Computed values

We ran DFT (LDA) on triclinic Li$_{2}$InAlSeS$_{3}$ [#1] and found that its formation enthalpy is -1.15 eV atom⁻¹.
When PbSiGe6 [I-4] is calculated with DFT (LDA), the cell volume per atom is 23.1 A^3/atom.
When Ag3CuPd2Sn2 [Amm2] is calculated with HSEsol, the calculated energy gap is 0.00 eV.
When orthorhombic La$_{3}$Hf$_{2}$ScGa$_{6}$ [#65] is calculated with PET-MAD-S 1.6 (machine-learned potential), the formation enthalpy is -0.51 eV atom⁻¹.
Measurements on Cu2O (Pn-3m) find a volume of 12.97 Å³/atom (diffraction). When tetragonal red copper oxide [#96] is calculated with vdW-DF3-opt2, the cell volume per atom is 12.6 A^3/atom.
When PbGe2Si5 [Pmm2] is calculated with MACE-MPA-0 (machine-learned potential) (remark: without LO-TO splitting), the highest optical phonon frequency at Γ is 397 cm⁻¹.
When hexagonal YAuSi [#187] is calculated with DFT-PBEsol, the elastic Debye temperature θ$_{D}$ is 286.9 K.
When tetragonal ordered Sn$_{0.25}$Si$_{0.75}$ [#115] (at p = 1 GPa) is calculated with DFT-HSE06, the calculated smallest valence-to-conduction band gap at the same k-point is 1.047 eV.
When tetragonal magnesium monosulfide [#136] (biaxially strained by -1% in the (110) plane) is calculated with DFT-PBEsol, the E$_{strained}$ − E$_{unstrained}$ is 1.366 meV/atom and the ⟨σ$_{∥}$⟩ (tension positive) is -0.929 GPa.
When TaW2MoP4 [Amm2] is calculated with PET-MAD-S 1.6 (machine-learned potential), the cell volume per atom is 14.8 A^3/atom.
We ran rMS-RPBEl on orthorhombic LuZr$_{3}$N$_{4}$ [#65] (remark: doubtful: it includes the strain energy of another functional's geometry) and found that its formation enthalpy is -1.65 eV atom⁻¹.
We ran TASK on cubic Li$_{12}$Bi$_{3}$Sb [#221] and found that its electron effective mass m* is 0.32 m_0.
When zincblende magnesium telluride (-3.6% [001] uniaxial strain) is calculated with PBEsol on HSE06 bands + spin-orbit coupling, the spherically averaged electron mobility μ$_{n}$ (300 K) is 440.7 cm² V⁻¹ s⁻¹, the μ$_{n}$ (∥ stress, 300 K) is 435.3 cm² V⁻¹ s⁻¹, the μ$_{n}$ (⊥ stress, avg., 300 K) is 443.4 cm² V⁻¹ s⁻¹, the Tr(μ$_{h}$)/3 at T = 300 K is 46.34 cm² V⁻¹ s⁻¹, the hole mobility parallel to the applied stress at 300 K is 60.70 cm² V⁻¹ s⁻¹ and the mean transverse hole mobility μ$_{h}$ (⊥ loading axis, T = 300 K) is 39.16 cm² V⁻¹ s⁻¹.
When orthorhombic La$_{6}$Tl$_{3}$In [#25] is calculated with PET-MAD-S 1.6 (machine-learned potential), the cell volume per atom is 32.0 A^3/atom.
We ran vdW-DF2 on trigonal SrRuTeO$_{6}$ [#149] (remark: without LO-TO splitting) and found that its highest optical phonon frequency at Γ is 614 cm⁻¹.
We ran DFT-PBEsol on monoclinic Cu$_{2}$Sn$_{2}$As$_{3}$Sb [#5] and found that its Cu-site bond length averaged over the 4 nearest neighbours is 2.381 angstrom.
We ran DFT-PBEsol on tetragonal InAl$_{3}$P$_{2}$As$_{2}$ [#115] and found that its lowest q = 0 optical phonon frequency ν$_{opt}$ (minus sign if imaginary) is 56.48 cm⁻¹, its direction-averaged lattice contribution to the thermal conductivity at 300 K is 16.41 W/(m K), its in-plane (⊥ c) lattice thermal conductivity at 300 K is 19.69 W/(m K), its c-axis component of the lattice thermal conductivity tensor at 300 K is 9.859 W/(m K) and its lattice thermal conductivity (κ$_{xx}$ + κ$_{yy}$ + κ$_{zz}$)/3 at 300 K with one isotope per element is 16.43 W/(m K).
We ran DFT-r2SCAN on rhombohedral ordered Mg$_{0.5}$Cd$_{0.5}$S [#166] and found that its formation enthalpy is -0.94 eV atom⁻¹.
When tetragonal Zr$_{3}$ScAg$_{4}$ [#107] is calculated with DFT-r2SCAN, the lowest q = 0 optical phonon frequency ν$_{opt}$ (minus sign if imaginary) is 67.04 cm⁻¹.
In the lab, unstrained Se (P3221) shows a highest zone-centre phonon of 237 cm⁻¹ (Raman-active A1 mode). When trigonal elemental selenium (biaxially strained by -2% in the (10$\bar{1}$0) plane) is calculated with r²SCAN+D3(BJ) (remark: without LO-TO splitting), the highest optical phonon frequency at Γ is 238 cm⁻¹.
When Co4Ga3Ge [P4/mmm] is calculated with DFT-PBEsol, the electronic DOS in a window of about ±0.2 eV centered on the Fermi energy is 0.544 states/eV per atom, the DOS spin polarization near E$_{F}$ is 33.10 % and the maximum local spin moment is 0.579 μ_B.
When tetragonal Cd$_{2}$SnSiN$_{4}$ [#82] is calculated with DFT (LDA), the electron effective mass m* is 0.14 m_0.
In the lab, unstrained HfS3 (monoclinic P2_1/m, P21/m) shows a highest zone-centre phonon of 524 cm⁻¹ (single crystal, 300 K, Raman). We ran PET-OMat-S+D3(BJ) (machine-learned potential) on HfS3 [P21/m] (+4.5% uniaxial strain along [010]) (remark: without LO-TO splitting) and found that its highest optical phonon frequency at Γ is 527 cm⁻¹.
We ran DFT-PBEsol on tetragonal SrAg$_{2}$PtGe [#107] and found that its (ρλ)_ab is 15.54 10⁻¹⁶ Ω m², its (ρλ)_c is 11.84 10⁻¹⁶ Ω m², its VRH Poisson's ratio is 0.356, its polycrystalline longitudinal elastic wave velocity v$_{l}$ is 3.617 km s⁻¹, its shear sound speed (polycrystalline) is 1.710 km s⁻¹ and its elastic Debye temperature θ$_{D}$ is 209.1 K.